DFT results

| crystal | space group | system | expt. | method | remark | result |
|---|---|---|---|---|---|---|
| Y$_4$CoNi$_2$Ga | Pmm2 | - | - | PBEsol | - | ΔE$_f$ -0.40 eV per atom |
| V$_3$Al | Pm$\bar{3}$n | beryllium substituting for aluminum, 1-in-8 replacement | - | PBEsol | - | average DOS within approximately ±0.4 eV of the Fermi level 1.450 states/eV per atom |
| Bi$_4$Y$_3$InO$_{12}$ | P1 | - | - | HSE06 | - | median optical excitation energy 7.739 eV |
| Sn$_2$TiS$_4$TeSe | Cm | - | - | vdW-DF-C09 | - | ΔE$_f$ -0.70 eV per atom |
| K2PuCl6 | C2/m | (001) surface, 12.0 Å film | - | PBEsol | - | average nearest-neighbor distance ⟨d$_{NN}$⟩ 2.685 Å; minimum nearest-neighbour distance 2.545 Å |
| SnS$_2$ | I$\bar{4}$2d | bismuth substituting for tin, 1-in-10 replacement | undoped SnS2 (P-3m1): band gap 2.28 eV (single crystal, XPS and inverse photoemission) | PBEsol+D3 | - | calculated width of the largest electronic gap close to E$_F$ 1.293 eV; calculated HOMO-LUMO gap 0.228 eV |
| RhCo | I4$_1$/amd | (001) surface plane, 12.9 Å thick | - | r2SCAN | - | average DOS within approximately ±0.2 eV of the Fermi level 0.791 states/eV per atom; degree of spin polarisation around E$_F$ -47.91 %; largest local magnetic moment (spin contribution) 2.270 μ_B |
| Fe8Zn | I4/mmm | - | - | PET-OMat-S (machine-learned potential) | without LO-TO splitting | highest-frequency Γ mode without LO–TO splitting 276 cm^-1 |
| Zr$_2$PdAl$_2$ | P4/mbm | - | - | HSE06 | - | calculated energy gap 0.00 eV |
| Rh$_4$PdAl$_5$ | P4/mmm | - | - | PBEsol | - | elastic tensor component C$_{33}$ 265.2 GPa; elastic tensor component C$_{44}$ 112.6 GPa; ν$_H$ 0.296; aggregate compressional wave velocity V$_P$ 6.362 km s⁻¹; polycrystalline shear wave velocity 3.424 km s⁻¹; Debye temperature from elastic wave velocities 479.9 K |
| In2GaAlTe4 | C2 | - | - | HSE06 | - | calculated energy gap 1.01 eV |
| Pt$_6$Cu$_5$Sb | Immm | (001) surface plane, 11.9 Å thick | - | r2SCAN | - | E$_{vac}$ − E$_F$ 5.10 eV |
| Zr$_2$TaGe$_2$ | P4/mbm | neutral tantalum-site vacancy, 40-atom supercell, elemental reference states | - | HSE06 | doubtful: it includes the strain energy of another functional's geometry | formation energy E$_f$ 2.77 eV |
| TlMnVCl$_6$ | P312 | (11$\bar{2}$0) surface plane, 6.3 Å thick | - | PBEsol | - | ionization potential (IP) 5.55 eV |
| ScPt$_3$Ga$_3$ | R$\bar{3}$ | - | - | MACE-MPA-0 (machine-learned potential) | - | volume per atom 16.9 Å^3/atom |
| B-Ta$_2$O$_5$ | - | (001) surface plane, 8.0 Å thick | - | r2SCAN | - | specific surface energy 1.72 J/m2 |
| Na2TlAs | P21/m | Li substituting for Na (next to 4 As, 5 Na and 3 Tl), 1 in 24 | - | LDA | doubtful: it includes the strain energy of another functional's geometry | substitution energy E$_{sub}$ -0.23 eV |
| Y$_2$RhAl$_4$Ge$_2$ | I4/mmm | (001) surface plane, 9.8 Å thick | - | HSE06 | doubtful | E$_{vac}$ − E$_F$ 2.50 eV |
| MnS$_2$ | P6$_3$mc | - | - | rev-vdW-DF2 | - | net spin moment 0.94 μB per atom |
| MgAg$_2$Cu | I4/mmm | - | - | EAM (force field) | without LO-TO splitting | highest-frequency Γ mode without LO–TO splitting 317 cm^-1 |
| Sn4Ge5Si7 | P3m1 | neutral Si vacancy (site 2 of 7), 48-atom cell | - | r2SCAN+rVV10 | doubtful: the moment doesn't fit the electron count, so bands are partly filled on this k-mesh | net μ$_{spin}$ per cell 0.667 μ_B; largest local magnetic moment (spin contribution) 0.117 μ_B |
| InGa$_2$As$_3$ | C2 | (100) surface plane, 12.3 Å thick | - | SG4 | - | ionization potential (IP) 4.70 eV |
| CaIrGa$_3$ | I4mm | neutral gallium-site vacancy (8-fold site), 25-atom supercell, elemental reference states | - | PET-OMAD-S (machine-learned potential) | - | formation energy E$_f$ 1.46 eV |
| IrSn$_4$ | P4/nbm | (100) surface plane, 6.3 Å thick | - | HSEsol | doubtful: it includes the strain energy of another functional's geometry | specific surface energy 0.76 J/m2 |